DFT results

compound	symmetry	method	B0 [GPa]	lab value
MgPd₄Bi	C2/m	r²SCAN	125	-
ScTaRu₂	Fm-3m	r²SCAN	220	-
Ba₂Cu₂RhF₁₂	P-1	r²SCAN	64	-
V₂Ga	Cmcm	r²SCAN	143	-
AgGaGe2Se6	Cc	r2SCAN+rVV10	29	-
CrRh	Pmma	r²SCAN	177	-
TaMo5	C2/m	r²SCAN	262	-
SrMgCu	C2/m	r²SCAN	30	-
Sc₂TiPt₉	P4/mmm	r²SCAN	231	-
K₃Gd(BH₄)₆	P2₁/c	r²SCAN	14	-
β-silver gallium oxide	-	r²SCAN	113	AgGaO2 (3-layer polytype, R-3m): bulk modulus = 169 GPa (powder, synchrotron XRD to 9.7 GPa)
ordered CdTe₀.₈Se₀.₂	P3m1	r2SCAN+rVV10	44	-
Zr₂Ir₂BiSb	Pm	r²SCAN	154	-
Fe₂Ru₄GaAl	P4/mmm	r²SCAN	234	-
La8IrAs3Te4	R-3m	r2SCAN+rVV10	61	-
Ba2Pt2Ga3Sn	Cm	r²SCAN	61	-